Calculated properties

[PET-OMAD-S (machine-learned potential)] CsCl-type LaIn: cell volume per atom = 29 Å³ per atom
[MACE-MPA-0 (machine-learned potential)] orthorhombic Cd2ZnSe2Te [Imm2]: cell volume per atom = 30 Å³ per atom
[r2SCAN+D3(BJ)-ATM] orthorhombic KCuTe [Cmcm]: cell volume per atom = 40 Å³ per atom; vs experimental value: KCuTe (P63/mmc): volume = 28.57 Å³/atom (diffraction)
[PET-OMat-S+D3(BJ) (machine-learned potential)] tetragonal Na2LiTaS4 [P-42m], under uniaxial strain of +1% in the [100] direction: cell volume per atom = 34 Å³ per atom
[PBEsol] monoclinic Sr6SeTe3S2 [C2]: cell volume per atom = 32 Å³ per atom
[PBEsol] ScW5 [Cmmm]: cell volume per atom = 16 Å³ per atom
[r2SCAN] tetragonal NbVC [I-42d]: cell volume per atom = 13 Å³ per atom
[HSE06] rhombohedral Ga [R-3m]: cell volume per atom = 22 Å³ per atom; vs experimental value: Ga (Cmcm): volume = 18.63 Å³/atom (220 K, diffraction)
[r2SCAN+D3(BJ)] tetragonal Ag2AuAsSe4 [I-4]: cell volume per atom = 25 Å³ per atom
[PBEsol] Zr3BN [R-3]: cell volume per atom = 15 Å³ per atom
[BLYP] CaCuO2 [P4/mmm]: cell volume per atom = 13 Å³ per atom
[SCAN+rVV10] Ba4PbO5 [I4], +3% biaxial strain in the (001) plane: cell volume per atom = 21 Å³ per atom
[r2SCAN] orthorhombic Nb3W2 [Fmmm]: cell volume per atom = 17 Å³ per atom
[PBEsol+D3(BJ)] cubic ordered Ga0.75Al0.25Sb [P-43m]: cell volume per atom = 28 Å³ per atom
[HSE06] hexagonal Ti4CuInC2 [P-6m2]: cell volume per atom = 14 Å³ per atom
[r2SCAN] monoclinic Y2NO [C2/m]: cell volume per atom = 14 Å³ per atom